First-principles data

Calculations on CuAu5 (space group P2/m) with EAM (force field) yield a volume of 16.1 Å³/atom.
Calculations on Mg<sub>5</sub>Pd<sub>6</sub>Sn (space group P2/m) with SevenNet-0 (machine-learned potential) (remark: doubtful) yield a volume of 16.5 Å³/atom.
With PBEsol, we obtain for Ba<sub>4</sub>RhAu (space group P4/mmm) a volume of 36.8 Å³/atom.
With PET-OMat-S (machine-learned potential), we obtain for Rb<sub>3</sub>NbSe<sub>2</sub>Te<sub>2</sub> (space group Fmm2) a volume of 42.1 Å³/atom.
Calculations on Cs3InBr4 (space group I4/mmm) with LDA yield a volume of 39.5 Å³/atom.
Calculations on YPdAuZn5 (space group C2/m) with PBEsol yield a volume of 16.8 Å³/atom.
With PET-OMat-S (machine-learned potential), we obtain for BaNiO3 (space group P63mc) a volume of 13.6 Å³/atom. As measured, it has a volume of 13.20 Å³/atom (diffraction).
With PBEsol, we obtain for Au<sub>3</sub>GaSn (space group P2<sub>1</sub>/m) a volume of 19.7 Å³/atom.
Calculations on V<sub>12</sub>Cr<sub>2</sub>FeRu (space group I4/mmm) with OFR2 yield a volume of 12.5 Å³/atom.
With PBEsol, we obtain for Ta<sub>2</sub>MoIr<sub>3</sub> (space group Pmc2<sub>1</sub>) a volume of 15.3 Å³/atom.
With PBEsol, we obtain for CsRbMg<sub>2</sub>P<sub>2</sub> (space group P4mm) a volume of 27.3 Å³/atom.
With r2SCAN, we obtain for PdPt<sub>3</sub>In<sub>4</sub> (space group Im-3m) a volume of 17.6 Å³/atom.
Calculations on CsGaBiH (space group P3m1) with PBEsol yield a volume of 29.0 Å³/atom.
Calculations on V<sub>4</sub>Mo<sub>5</sub> (space group C2/m) with MACE-MPA-0 (machine-learned potential) yield a volume of 14.8 Å³/atom.
Calculations on AgAu<sub>2</sub>I<sub>4</sub> (space group C2) with PBEsol yield a volume of 33.2 Å³/atom.
Calculations on BaCaMg<sub>4</sub>Au<sub>6</sub> (space group I4/mmm) with PBEsol yield a volume of 20.2 Å³/atom.